Crystal, Space group, System, Theory, Remark, Result, experimental value
SnGe₂SiO₈, #3, "neutral O vacancy (V(O)) (site 4 of 4), 24-atom host supercell", PBE0, -, theoretical maximum bandgap in the neighbourhood of the Fermi energy 3.609 eV; theoretical E_LUMO − E_HOMO 3.609 eV, -
alpha-NaAlO₂, #166, biaxially strained by +1.2% in the ordered crystal's own (0001) plane, HSE03, -, theoretical maximum bandgap in the neighbourhood of the Fermi energy 5.967 eV; theoretical E_LUMO − E_HOMO 5.967 eV, -
WMoO6, P4mm, "neutral Mo-on-W antisite, 32-atom cell", HSE03, -, theoretical maximum bandgap in the neighbourhood of the Fermi energy 0.802 eV; theoretical E_LUMO − E_HOMO 0.802 eV, -
InAlN₂, #156, "neutral N vacancy (V(N)) (next to 3 Al and 1 In), 36-atom host supercell", DFT (PBEsol), -, theoretical maximum bandgap in the neighbourhood of the Fermi energy 1.372 eV; theoretical E_LUMO − E_HOMO 0.000 eV, "Al0.5In0.5N (alloy, wurtzite, P63mc): optical gap 2.56 eV (film, sputtered on sapphire, degenerate n-type 10^20-10^21 cm-3, Burstein-Moss shifted)"
TiSiC₂, #156, "Zr-for-Ti substitution (Zr(Ti)) (site 1 of 2), 1 in every 8 substituted", vdW-DF-C09, -, theoretical maximum bandgap in the neighbourhood of the Fermi energy 0.921 eV; theoretical E_LUMO − E_HOMO 0.921 eV, -
ScSi₂NbO₈, #119, "Hf-for-Nb substitution (Hf(Nb)), 1 in every 4 substituted", DFT-LDA, -, theoretical maximum bandgap in the neighbourhood of the Fermi energy 2.842 eV; theoretical E_LUMO − E_HOMO 0.000 eV, -
Rb₄HCl₃, #123, -, hybrid DFT (HSE06), -, theoretical maximum bandgap in the neighbourhood of the Fermi energy 4.300 eV; theoretical E_LUMO − E_HOMO 4.300 eV, -
Ga₂Al₃P₂As₃, #8, -, HSE06@PBE, -, theoretical maximum bandgap in the neighbourhood of the Fermi energy 2.123 eV; theoretical E_LUMO − E_HOMO 2.123 eV, -
Al7GaP4As4, Pmm2, "neutral As-on-P antisite (next to 4 Al), 32-atom cell", PBE0@PBE, doubtful, theoretical maximum bandgap in the neighbourhood of the Fermi energy 2.564 eV, -
Al₃GaN₄, #221, -, PBE+D3(BJ), -, theoretical maximum bandgap in the neighbourhood of the Fermi energy 1.825 eV; theoretical E_LUMO − E_HOMO 1.825 eV, "Al0.75Ga0.25N (alloy, wurtzite, P63mc): band gap 5.25 eV (film, 300 K, deep-UV photoluminescence)"
LiSrIn₃P₄, #215, "Cd-for-In substitution (Cd(In)), x_Cd = 16.7%", DFT (PBEsol), -, theoretical maximum bandgap in the neighbourhood of the Fermi energy 0.330 eV; theoretical E_LUMO − E_HOMO 0.000 eV, -
zinc-blende CdS, -, "N-for-S substitution (N(S)), 1 in every 16 substituted", DFT (PBE), -, theoretical maximum bandgap in the neighbourhood of the Fermi energy 0.904 eV; theoretical E_LUMO − E_HOMO 0.000 eV, "undoped CdS (sphalerite, F-43m): band gap 2.4 eV"
MgZnF4, Cmmm, "In substituting for Zn, 1 in 4", DFT (PBE), "doubtful: the moment doesn't fit the electron count, so bands are partly filled on this k-mesh", theoretical maximum bandgap in the neighbourhood of the Fermi energy 3.578 eV; theoretical E_LUMO − E_HOMO 0.000 eV, -
M'-YTaO4, P2/c, -, HSE06@PBE, -, theoretical maximum bandgap in the neighbourhood of the Fermi energy 5.946 eV; theoretical E_LUMO − E_HOMO 5.946 eV, "band gap 5.1 eV (powder, absorption edge and luminescence excitation)"
Cd₂SeTe, #156, "neutral Se on the Te site (Se(Te)), 36-atom host supercell", HSE06@PBE, -, theoretical maximum bandgap in the neighbourhood of the Fermi energy 0.931 eV; theoretical E_LUMO − E_HOMO 0.931 eV, -
InAl₂P₂As, #156, "Se-for-P substitution (Se(P)) (next to 3 Al and 1 In), x_Se = 12.5%", DFT-LDA, doubtful, theoretical maximum bandgap in the neighbourhood of the Fermi energy 0.950 eV, -